1. CaYIr₂Ga (space group Imm2), +4.5% shear deformation between [001] and [100]: SCAN electronic DOS in a window of about ±0.2 eV centered on the Fermi energy 0.526 states/eV per atom
2. ordered LiCl₀.₅I₀.₅ (space group I4̄2d), +1.5% (001) biaxial strain: r²SCAN εs 5.1
3. MgSc2Ir (space group P4/mmm), on the lattice of MgSc2Ni: HSE03+SOC (remark: doubtful) mean magnitude of the group velocity on the Fermi surface 3.904 10⁵ m/s
4. Ga5AsSb4 (space group Imm2): r²SCAN lattice parameter a 4.278 Å, length of lattice vector b 21.36 Å, c 6.027 Å, density ρ 5.490 g/cm^3, mean distance to the closest neighbouring atom 2.578 Å
5. Zr₂SnS₂Se₄ (space group P3m1): r2SCAN+D3(BJ) density ρ 5.087 g/cm^3, mean distance to the closest neighbouring atom 2.640 Å, lattice parameter a 3.752 Å, c 18.24 Å, average of the 6 shortest interatomic distances from the Sn site 2.644 Å
6. WMo3Se8 (space group P-6m2): r2SCAN+D3(BJ) lattice parameter a 3.300 Å, c 26.06 Å, density ρ 7.455 g/cm^3, mean distance to the closest neighbouring atom 2.526 Å
7. Mg₄NiRh (space group Cmmm), -3% (010) biaxial strain: HISS calculated band gap Eg 0.00 eV
8. AlB₂N₃ (space group P3m1), -1% (112̄0) biaxial strain: r²SCAN lattice parameter a 2.735 Å, c 6.695 Å, density ρ 3.444 g/cm^3, mean distance to the closest neighbouring atom 1.579 Å, shortest center-to-vertex distance in the B coordination polyhedron 1.511 Å, first-shell B bond distance (max.) 1.679 Å
9. infinite-layer CaCuO₂, ε_[100] = -2%, uniaxial: r²SCAN c 3.171 Å, density ρ 4.883 g/cm^3, mean distance to the closest neighbouring atom 2.038 Å, shortest center-to-vertex distance in the Ca coordination polyhedron 2.458 Å, first-shell Ca bond distance (max.) 2.502 Å, mean transverse normal strain 0.609 % [measured: unstrained CaCuO2 (P4/mmm): a = 3.853, c = 3.177 Å (powder)]
10. ordered TiMoS₀.₅Se₃.₅ (space group P3m1): rMS-RPBEl (remark: doubtful: it includes the strain energy of another functional's geometry) ΔEf -0.76 eV atom⁻¹
11. Li2TlAsI6 (space group R-3), -1% uniaxial strain along [0001]: GW (G₀W₀@PBE) calculated Eg^dir 2.916 eV
12. In3GaNAs3 (space group P3m1): PBEsol second-order elastic constant C33 135.7 GPa, second-order elastic constant C44 24.50 GPa, νH 0.319, estimated Vickers hardness (empirical correlation) 4.164 GPa, polycrystalline longitudinal sound velocity 4.226 km s⁻¹, transverse acoustic velocity vT in polycrystalline form 2.179 km s⁻¹